Calculated properties

Formula	Space group	Case	Method	Remark	Result	lab value
A15 Cr₃Ir	-	(001) plane strained biaxially by +3%	mBEEF	-	volume 12.3 Å3/atom	unstrained Cr3Ir (Pm-3n): volume = 12.71 Å³/atom (diffraction)
NiPt₃O₈	P3̄m1	(0001) plane strained biaxially by +2.25%	r2SCAN	-	hole effective mass mh* harmonically averaged over directions 2.558 m_e	-
InGaAl₄Bi₂Sb₄	Cm	-	PBEsol	-	ΔEf -0.03 eV per atom	-
Rh₃AgCu₂Al₂	Pmmm	+1.6% strain applied along the [010] axis	r2SCAN	-	longest Rh–neighbour distance in the first coordination sphere 2.655 Å; mean ε_trans -0.428 %	-
FeWS₂Se₂	C2/m	-	LDA	doubtful: it includes the strain energy of another functional's geometry	ΔEf -0.38 eV per atom	-
Ba₂TcO₄	I4/mmm	-	MACE-MPA-0 (machine-learned potential)	-	bulk modulus B0 88 GPa	-
BeCd3S4	I-42m	-	r2SCAN	-	computed bandgap 2.14 eV	-
GaB₂	P6/mmm	-	PBEsol+SOC	-	computed bandgap 0.00 eV	-
Li2MgI4	Imma	-	HSE12	doubtful: it includes the strain energy of another functional's geometry	configurational energy (Cmmm ordering taken as zero) 57.59 meV per atom	-
carbon diselenide	Pbcn	-	LDA	doubtful	conduction-band effective mass 1.40 m_e	-
Ba₂LuBiO₆	C2/m	-	r2SCAN	-	volume 15.6 Å3/atom	-
BaPdAgBiSb	Pma2	at 6 GPa	SCAN+rVV10	-	computed bandgap 0.00 eV	-
PbCdSe₂	P3m1	-	MACE-MPA-0 (machine-learned potential)	-	volume 35.0 Å3/atom	-
Ni₃Co	P6₃/mmc	(0001) plane strained biaxially by -2.4%	MS-B86bl	doubtful: the cells may be in different spin or electronic states, so their differences needn't come from the stated change	net spin moment 0.94 μB/atom	unstrained Ni3Co (Fm-3m): saturation moment per atom = 0.9 μB (extrapolated to 0 K and infinite field, magnetic induction)
W₃OsS₄	P1̄	-	r2SCAN+rVV10	doubtful: it includes the strain energy of another functional's geometry	ΔEf -0.29 eV per atom	-
MnNi₆Zn	P6̄m2	-1.2% strain applied along the [11̄00] axis	PBEsol	doubtful	energy difference ΔE with respect to the unstrained lattice 1.239 meV per atom	-